{"compound": "AgTe7", "space_group": "#5", "method": "DFT-HSE06", "calculated energy band gap [eV]": 0.84}
{"compound": "thallium gallium telluride (TlGaTe2)", "space_group": "#140", "method": "DFT-HSE06", "calculated energy band gap [eV]": 1.01, "measured": "band gap 0.84 eV (thermal gap from electrical transport)"}
{"compound": "TlPbTa3O7(TeO3)F2", "space_group": "#19", "method": "DFT-HSE06", "calculated energy band gap [eV]": 4.71}
{"compound": "BONH2", "space_group": "#9", "method": "an optimally tuned hybrid", "calculated energy band gap [eV]": 9.37}
{"compound": "CaGa2AlON3", "space_group": "#160", "method": "DFT-r2SCAN", "calculated energy band gap [eV]": 2.99}
{"compound": "KNbB2O6", "space_group": "#31", "method": "PBE0", "calculated energy band gap [eV]": 5.83}
{"compound": "PKU-5 (Al4B6O15)", "method": "DFT-HSE06", "calculated energy band gap [eV]": 7.76}
{"compound": "SnGeO3", "space_group": "R-3", "method": "DFT-HSE06", "calculated energy band gap [eV]": 3.72}
{"compound": "MgBe3Te4", "space_group": "#121", "method": "r2SCAN+rVV10", "calculated energy band gap [eV]": 2.36}
{"compound": "Ba3BN3", "space_group": "#176", "method": "DFT-HSE06", "calculated energy band gap [eV]": 0.81}
{"compound": "InS", "space_group": "Pnma", "method": "DD-RSH-CAM with spin-orbit coupling", "calculated energy band gap [eV]": 2.68, "measured": "InS (orthorhombic, Pnnm): band gap 2.11 eV (single crystal, 10 K, optical absorption)"}
{"compound": "wurtzite magnesium telluride", "space_group": "#186", "method": "DFT-HSE06", "calculated energy band gap [eV]": 3.37, "measured": "band gap 3.49 eV (β, wurtzite, direct)"}
{"compound": "lanthana (La2O3)", "space_group": "#36", "method": "DFT-HSE06", "calculated energy band gap [eV]": 5.15, "measured": "La2O3 (P-3m1): band gap 5.5 eV"}
{"compound": "silver metagermanate (Ag2GeO3)", "space_group": "#19", "method": "DFT-HSE06", "calculated energy band gap [eV]": 1.31, "measured": "Ag2GeO3 (phase not stated): band gap 1.8 eV"}
{"compound": "aluminum arsenide (AlAs)", "space_group": "#136", "method": "DFT-HSE06", "calculated energy band gap [eV]": 2.07, "measured": "AlAs (F-43m): band gap 2.16 eV"}
{"compound": "Mg2SnTa2O9", "space_group": "#15", "method": "DFT-HSE06", "calculated energy band gap [eV]": 4.09}
{"compound": "Li15MgCu8Sn8", "space_group": "#216", "method": "DFT-r2SCAN", "calculated energy band gap [eV]": 0.00}
{"compound": "lanthanum metaborate (LaB3O6)", "space_group": "#14", "method": "DD-r2SCANH with spin-orbit coupling", "calculated energy band gap [eV]": 8.41}
{"compound": "zirconium selenite (Zr(SeO3)2)", "space_group": "#14", "method": "DD-r2SCANH with spin-orbit coupling", "calculated energy band gap [eV]": 6.50}
{"compound": "Hf3OS5", "space_group": "#11", "method": "r2SCAN+rVV10", "calculated energy band gap [eV]": 1.51}
{"compound": "Ag2Be17S18", "space_group": "#115", "method": "DFT-HSE06", "calculated energy band gap [eV]": 1.84}
{"compound": "osarsite (OsAsS)", "space_group": "P21/c", "method": "DFT-HSE06", "calculated energy band gap [eV]": 1.85, "measured": "band gap 1.3 eV"}
{"compound": "lead molybdate (PbMoO4)", "space_group": "#14", "method": "DFT-HSE06", "calculated energy band gap [eV]": 3.68}
{"compound": "RuAsP", "space_group": "Pmn21", "method": "DFT-HSE06", "calculated energy band gap [eV]": 1.01, "measured": "RuAsP (phase not stated): band gap 0.8 eV"}